First-principles data

Within PET-OMAD-S (machine-learned potential), AlSnN2Br (I-4m2) is found to have a G$_{VRH}$ of 60.29 GPa, a Hill-averaged Young's modulus of 154.5 GPa, an elastic stiffness c11 of 171.0 GPa, an elastic stiffness c12 of 75.09 GPa, an elastic stiffness c13 of 84.05 GPa and an elastic stiffness c33 of 248.9 GPa.
Within GGA-PBEsol, PtCu$_2$Al$_2$ (C2/m) (remark: doubtful: it includes the strain energy of another functional's geometry) is found to have a formation energy per atom of -0.50 eV atom⁻¹.
Within GGA-PBEsol, cobalt-site palladium in dicobalt boride (I4/mcm) (doped with 6.25% palladium) is found to have a unit-cell parameter a of 4.942 angstrom, a cell length c of 4.232 angstrom, an avg. dopant–NN distance (15 neighbors) of 2.505 angstrom and a ΔV$_{atom}$/V$_{atom}$ of 2.617 %.
A sheet of HgSiCSe (R3m) (3 layers) was studied in PBE+rVV10L, where its density of states within about 0.2 eV of the Fermi energy equals 0.354 states/eV per atom.
Within r²SCAN, a neutral hydrogen interstitial in Ba$_2$TiNbO$_6$ (P4/mmm) (calculated in a cell of 30 atoms) is found to have a density of states within about 0.4 eV of the Fermi energy of 0.246 states/eV per atom.
Within GGA-PBEsol, a neutral nitrogen vacancy defect (next to 6 Sc) in Sc$_5$InN$_6$ (C2/m) (36-atom supercell, referenced to the pure elements) is found to have an E$_f$ of 3.76 eV.
In$_2$GaSeS$_3$ (P3m1) was studied in r2SCAN+D3(BJ), where its unit-cell parameter a equals 3.947 angstrom, its cell length c equals 12.79 angstrom, its crystallographic density D$_x$ equals 4.566 g/cc, its mean nearest-neighbour (NN) spacing equals 2.453 angstrom and its average spacing between adjacent layers equals 12.79 angstrom.
Within non-SCC DFTB+LJ (tight binding), a sheet of r-BN (R3m) (3 layers) is found to have a calculated band gap of 3.94 eV. When BN (R3m) is measured, the optical gap is 6.15 eV (film, 1 layer, 4 K, deep-UV reflectance contrast).